{"compound": "rock-salt YBi", "space_group": "Fm-3m", "method": "DFT (LDA)", "bulk modulus K [GPa]": 63}
{"compound": "MoZrN2", "space_group": "P-6m2", "method": "MACE-MPA-0 (machine-learned potential)", "remark": "doubtful: it relaxed to a cell whose proportions differ from the given one's by over 8%", "bulk modulus K [GPa]": 222}
{"compound": "ordered Na0.6K0.4F", "space_group": "R-3m", "method": "SevenNet-l3i5 (machine-learned potential)", "bulk modulus K [GPa]": 35}
{"compound": "Ga4Al4P5As3", "space_group": "Cm", "method": "PET-OMat-S (machine-learned potential)", "bulk modulus K [GPa]": 72}
{"compound": "Zn4SSeTe2", "space_group": "R3m", "method": "PET-OMAD-S (machine-learned potential)", "bulk modulus K [GPa]": 56}
{"compound": "PdCo3GeSi3", "space_group": "Pm", "method": "PET-OMat-S (machine-learned potential)", "bulk modulus K [GPa]": 168}
{"compound": "Ti2PbSrO6", "space_group": "Fm-3m", "method": "r2SCAN+rVV10", "bulk modulus K [GPa]": 195}
{"compound": "HfZrPb2O6", "space_group": "R3m", "method": "SevenNet-0 (machine-learned potential)", "bulk modulus K [GPa]": 121}
{"compound": "K2ReBr6 (potassium hexabromorhenate)", "space_group": "Fm-3m", "system": "at the lattice parameters of K2ReCl6", "method": "DFT (r2SCAN)", "bulk modulus K [GPa]": 45}
{"compound": "Rb4RhAuC4", "space_group": "P-3m1", "method": "MACE-MPA-0 (machine-learned potential)", "bulk modulus K [GPa]": 35}
{"compound": "cubic strontium zirconate", "space_group": "Pm-3m", "method": "DFT (LDA)", "bulk modulus K [GPa]": 177, "experiment": "SrZrO3 (Pnma): bulk modulus 157 GPa (powder, quoted from McKnight et al. and Knight and Bull)"}
{"compound": "CsCl-type OsZr", "method": "MACE-MPA-0 (machine-learned potential)", "bulk modulus K [GPa]": 235}
{"compound": "Al2ScInN4", "space_group": "P-42m", "method": "PET-OMat-S (machine-learned potential)", "bulk modulus K [GPa]": 155}
{"compound": "ordered Sn0.5Si0.5O2", "space_group": "F-43m", "method": "MACE-MPA-0 (machine-learned potential)", "bulk modulus K [GPa]": 101}
{"compound": "B1 lithium chloride", "method": "DFT (r2SCAN)", "bulk modulus K [GPa]": 36, "experiment": "bulk modulus 29.8 GPa (rocksalt, 298 K, isothermal, from compiled compressibilities)"}
{"compound": "alpha-MgCl2", "space_group": "R-3m", "method": "revPBE+D3", "bulk modulus K [GPa]": 25}
{"compound": "diamond cubic Si", "space_group": "Fd-3m", "system": "at 3 GPa", "method": "DFT (PBE)", "bulk modulus K [GPa]": 102, "experiment": "Si (Fd-3m) at ambient pressure: bulk modulus 99 GPa (experimental reference value)"}
{"compound": "K2Ge2CS", "space_group": "P3m1", "method": "SevenNet-l3i5 (machine-learned potential)", "bulk modulus K [GPa]": 39}
{"compound": "hcp gold", "method": "DFT (LDA)", "bulk modulus K [GPa]": 212, "experiment": "Au (Fm-3m): bulk modulus 173.2 GPa (300 K)"}
{"compound": "FeSrOTe", "space_group": "Cmcm", "method": "CHGNet 0.3.0 (machine-learned potential)", "remark": "doubtful: it relaxed to a cell whose proportions differ from the given one's by over 8%", "bulk modulus K [GPa]": 35}
{"compound": "Mo (molybdenum)", "space_group": "Im-3m", "method": "revPBE", "bulk modulus K [GPa]": 260, "experiment": "bulk modulus 272.5 GPa (300 K)"}
{"compound": "NiF2 (nickel fluoride)", "space_group": "P42/mnm", "system": "at the lattice parameters of MnF2", "method": "DFT (PBE)", "bulk modulus K [GPa]": 37, "experiment": "unstrained NiF2 (rutile, P42/mnm): bulk modulus 120.71 GPa (300 K, adiabatic, Hill average from single-crystal elastic constants, ultrasonic pulse)"}
{"compound": "ordered InP0.5As0.5", "space_group": "R3m", "method": "GFN1-xTB (tight binding)", "bulk modulus K [GPa]": 60}
{"compound": "Ta2LuScO8", "space_group": "P2", "method": "MACE-MPA-0 (machine-learned potential)", "bulk modulus K [GPa]": 159}